{"compound": "VIrCo", "space_group": "P63/mmc", "method": "DFT (LDA)", "mean density of states in a window of roughly ±0.2 eV centred on EF [states/eV per atom]": 0.706}
{"compound": "monoclinic Si₃C₂", "space_group": "Cm", "method": "r²SCAN+D4", "mean density of states in a window of roughly ±0.2 eV centred on EF [states/eV per atom]": 0.133}
{"compound": "cubic Mo", "space_group": "Im3̄m", "method": "vdW-DF-cx", "mean density of states in a window of roughly ±0.2 eV centred on EF [states/eV per atom]": 0.634, "mean Fermi speed [10⁵ m/s]": 7.894, "isotropically averaged Drude plasma energy [eV]": 8.813, "direction-averaged ρλ [10⁻¹⁶ Ω m²]": 5.878, "observed": "plasma energy = 7.5 eV; Mo (Im-3m): product of resistivity and mean free path = 7.7 10⁻¹⁶ Ω m² (film, 295 K, by Fuchs' model, Fuchs-Sondheimer fit of resistivity against thickness)"}
{"compound": "CaCu2AlS4", "space_group": "I-42m", "system": "on the lattice of CaAg2AlS4", "method": "DFT-PBEsol", "remark": "doubtful: the average over energy may be far from the value at the Fermi level itself, and can even change the other way", "mean density of states in a window of roughly ±0.2 eV centred on EF [states/eV per atom]": 0.355}
{"compound": "Y3Sb2Se", "space_group": "P-3m1", "method": "TM", "mean density of states in a window of roughly ±0.2 eV centred on EF [states/eV per atom]": 0.292}
{"compound": "tetragonal ZrTaAg", "space_group": "P4/nmm", "method": "TM", "mean density of states in a window of roughly ±0.2 eV centred on EF [states/eV per atom]": 0.902}
{"compound": "SnCuS2", "space_group": "Pmna", "method": "r²SCAN+SOC", "mean density of states in a window of roughly ±0.2 eV centred on EF [states/eV per atom]": 0.455}
{"compound": "trigonal Pd₃TeSe₅", "space_group": "P3m1", "method": "HSE06+D3(BJ)", "mean density of states in a window of roughly ±0.2 eV centred on EF [states/eV per atom]": 0.340}
{"compound": "WGe2", "space_group": "I4/mmm", "method": "OFR2", "mean density of states in a window of roughly ±0.2 eV centred on EF [states/eV per atom]": 0.254, "mean Fermi speed [10⁵ m/s]": 4.490}
{"compound": "tetragonal NbRuNiAl", "space_group": "I4̄m2", "system": "at 2 GPa", "method": "HSE03+SOC", "mean density of states in a window of roughly ±0.2 eV centred on EF [states/eV per atom]": 0.197, "mean Fermi speed [10⁵ m/s]": 2.661}
{"compound": "AlB2-type HfB2", "space_group": "P6/mmm", "system": "+1.5% biaxial strain in the (10-10) plane", "method": "DFT-r2SCAN", "mean density of states in a window of roughly ±0.2 eV centred on EF [states/eV per atom]": 0.092, "ΔE vs. the undeformed cell [meV per atom]": 8.481, "direction-averaged in-plane stress σip (positive for tension) [GPa]": 8.922}
{"compound": "tetragonal TaMoVCrC₂", "space_group": "P4mm", "method": "vdW-DF3-opt1", "mean density of states in a window of roughly ±0.2 eV centred on EF [states/eV per atom]": 0.524}